DFT results

TlSbTe2 (R-3m)
functional: WC
remark: doubtful: the gap is so narrow that the bands may be crossed or inverted
theoretical lowest direct band-gap energy E_dir: 0.107 eV

GeSi5 (P3m1)
functional: GW (G₀W₀@PBE)
theoretical lowest direct band-gap energy E_dir: 1.984 eV

HGaO2 (Pnnm)
functional: r²SCAN
theoretical lowest direct band-gap energy E_dir: 3.771 eV
measured: HGaO2 (α, Pnma): optical gap = 5.27 eV (direct allowed transition, sol-gel dip-coated film on quartz, UV-VIS absorption)

ordered Al0.5Ga0.5As0.5P0.5 (Pmm2), +2.4% equibiaxial strain in (010), other strain components zero
functional: HSE06@PBE
theoretical lowest direct band-gap energy E_dir: 2.058 eV

B5P3As2 (R3m), (0001) biaxial strain, ε = +3%
functional: r²SCAN
theoretical lowest direct band-gap energy E_dir: 2.564 eV

cubic CsPbCl3 (Pm-3m), +0.8% biaxial strain in the (001) plane
functional: LDA
theoretical lowest direct band-gap energy E_dir: 1.963 eV

ordered W0.5Mo0.5S0.75Se1.25 (P3m1), 8 GPa
functional: r²SCAN
theoretical lowest direct band-gap energy E_dir: 1.548 eV

Mg6ZnO7 (C2/m), -1% biaxial strain in the (100) plane
functional: r2SCAN+D3(BJ)
theoretical lowest direct band-gap energy E_dir: 4.973 eV

ZnSnCSe (I212121)
functional: r2SCAN+D3(BJ)
theoretical lowest direct band-gap energy E_dir: 0.401 eV

In2GaSb3 (Imm2), +2.4% uniaxial deformation along [100]
functional: HSE06
theoretical lowest direct band-gap energy E_dir: 0.356 eV

Sc2InAlO6 (R3), at 4 GPa
functional: HSE03
theoretical lowest direct band-gap energy E_dir: 5.508 eV

rock-salt SrTe (Fm-3m), +2% uniaxial strain along [111], other dimensions held
functional: PBE0@PBE
theoretical lowest direct band-gap energy E_dir: 4.024 eV
measured: unstrained SrTe (Fm-3m): smallest direct gap = 3.6 eV (optical spectroscopy)

ZrSi2O6 (C222)
functional: PBE0@PBE
theoretical lowest direct band-gap energy E_dir: 7.778 eV

ordered Cd0.5Zn0.5Se (R3m), constrained to the CdZnS2 lattice
functional: PBE+D4
theoretical lowest direct band-gap energy E_dir: 1.002 eV
measured: unstrained Cd0.5Zn0.5Se (alloy, F-43m): band gap = 2.1 eV (experimental value quoted from Adachi's 2009 compilation)

anatase-type SnO2 (I41/amd)
functional: GW (G₀W₀@PBEsol)
theoretical lowest direct band-gap energy E_dir: 3.583 eV
measured: SnO2 (rutile, P42/mnm): band gap = 3.7 eV

ordered Hf0.8Zr0.2S2, atomically thin sheet
functional: HSE06@PBE
theoretical lowest direct band-gap energy E_dir: 2.095 eV